Ba3Sb2O8 [R-3m]
functional: r²SCAN
volume: 17.5 Å^3/atom

intermetallic ZrRuZn₂ [#123]
functional: GGA-PBEsol
volume: 15.4 Å^3/atom

hafnium nitride (Hf₄N₃) [#139]
functional: GGA-PBEsol
volume: 13.0 Å^3/atom

strontium calcium zirconium nitride (SrCa₂Zr₃N₆) [#12]
functional: HSE03
volume: 13.6 Å^3/atom

CdPtF6 [R-3]
functional: r²SCAN
volume: 13.8 Å^3/atom
observed: volume 13.82 Å³/atom (diffraction)

ZrW₃S₇Se [#156]
functional: optB88-vdW
volume: 19.5 Å^3/atom

Hg₄CdSeTe₄ [#160]
functional: Stillinger-Weber (force field)
volume: 32.6 Å^3/atom

titanium vanadium molybdenum sulfide (TiV₂MoS₆) [#146]
functional: HSE
volume: 15.9 Å^3/atom